Computed values

trigonal Te in P3121, +2% biaxial strain in the (0001) plane / PET-OMat-S (machine-learned potential) / frequency of the lowest Γ-point optical mode (negative values denote imaginary frequencies): 76.35 cm^-1
GaAl₂N₃ in #156 / PBE (remark: doubtful: it includes the strain energy of another functional's geometry) / formation energy: -1.01 eV/atom
TiTa2Si6 in C222 / PBEsol / DOS within ~0.2 eV of EF: 0.235 states/eV per atom
Sn₃Se₄Te₂ in #164 / rev-vdW-DF2 / formation energy: -0.24 eV/atom
Ni₂Si in #225 / LDA / theoretical band gap Eg: 0.00 eV; vs experiment: Ni2Si (Pnma): band gap = 0 eV (metallic, no gap)
PbTiO₂S in #25 / PBEsol / a: 3.738 Å / lattice constant b: 4.867 Å / lattice parameter c: 4.373 Å / ρ: 6.661 g/cc / avg. NN distance rNN: 2.114 Å
Mg₄ZrSnO₈ in #10, +4.5% (001) biaxial strain / r2SCAN (remark: doubtful) / direction-averaged hole mass mh (harmonic mean): 1.524 mₑ
BaPbZr₂O₆ in #25 / HSE06@PBE / theoretical band gap Eg: 4.94 eV
WMo₄ in #69, strained +1.8% in shear between [001] and [010] / EAM (force field) / energy difference ΔE with respect to the unstrained lattice: 2.333 meV/atom / τ: 2.637 GPa
Cs₂PbSnBr₆ in #123, -1.2% (110) biaxial strain / PBE0 / theoretical band gap Eg: 2.36 eV
Cs4SeS4 in P-43m, +3% biaxial strain in the (111) plane / PBEsol / frequency of the lowest Γ-point optical mode (negative values denote imaginary frequencies): 24.36 cm^-1 / average high-frequency dielectric constant: 4.289 / long-wavelength index of refraction (isotropic average): 2.071
InS, isolated sheet, -0.75% in-plane uniaxial strain perpendicular to the shortest lattice vector / PBEsol / theoretical band gap Eg: 1.98 eV
nevskite (BiSe) in #164 / PBE+D3(BJ) / elastic stiffness coefficient c44: 31.65 GPa / ν_VRH: 0.276
tetragonal HfO₂ / revPBE / theoretical lowest direct bandgap: 4.895 eV; vs experiment: HfO2 (monoclinic, P21/c): smallest direct gap = 5.61 eV (powder, 300 K, diffuse reflectance)
Pd₂TeSe₃ in #4, -1.5% (010) biaxial strain / MS2 / DOS within ~0.4 eV of EF: 0.551 states/eV per atom
cubic ZnS, at a pressure of 3 GPa / PBE0@PBE / theoretical band gap Eg: 4.10 eV; vs experiment: ZnS (sphalerite, F-43m) at ambient pressure: band gap = 3.54 eV (298 K)
2H β-GaSe, at a pressure of 1.5 GPa / PBE+D3(BJ) / theoretical band gap Eg: 0.84 eV; vs experiment: GaSe (P63/mmc) at ambient pressure: band gap = 2.0 eV
YSc₂In₃N₆ in #12, +1.5% (010) biaxial strain / HSE03 / theoretical lowest direct bandgap: 2.888 eV
Ga₃AlP₃As in #38, uniaxially strained by -1.2% along [100] / PBE0@PBE / theoretical lowest direct bandgap: 2.707 eV
ZrCrCSi in #160, at a pressure of 6 GPa / PBE / mean atomic volume: 13.0 Å3/atom
LiBaB₃S₆ in #9, +3% (001) biaxial strain / PET-OMat-S (machine-learned potential) / energy difference ΔE with respect to the unstrained lattice: 5.784 meV/atom / mean in-plane normal stress in the tension-positive convention: 1.287 GPa
GeSiO₄ in #5 / LDA / theoretical lowest direct bandgap: 4.186 eV
Zr₃Si₃N₈ in #146, -3% (0001) biaxial strain / LDA / electron band mass: 1.26 mₑ
NaLi₂F₃ in #10, -0.5% (010) biaxial strain / PBE / electron band mass: 0.73 mₑ
Cd5SeTe4 in I4/mmm / PBEsol / mean atomic volume: 26.2 Å3/atom
BiIn₃O₆ in #146 / PBEsol / electron band mass: 0.78 mₑ
Na₃CuCl₄ in #215 / PBE (remark: doubtful) / direction-averaged hole mass mh (harmonic mean): 7.559 mₑ
Fe₃S₄ in #227 / PBEsol / ρ: 4.898 g/cc / avg. NN distance rNN: 2.145 Å / a: 9.292 Å / ⟨d⟩ from the S site to its 4 NNs: 2.231 Å; vs experiment: Fe3S4 (greigite, Fd-3m): density = 4.079 g/cm³ (calculated from X-ray cell)
Na₂Bi₂Te₃Se in #44 / PBE (remark: doubtful) / direction-averaged hole mass mh (harmonic mean): 0.295 mₑ
ZrSi5N8 in Pm / AM05 / direction-averaged hole mass mh (harmonic mean): 1.131 mₑ
BaCaTi₂O₆ in #25 / PBEsol / electron band mass: 0.67 mₑ
SiGe in #156, (0001) plane strained biaxially by +3.6%, remaining dimensions unchanged / PBEsol / frequency of the lowest Γ-point optical mode (negative values denote imaginary frequencies): 64.94 cm^-1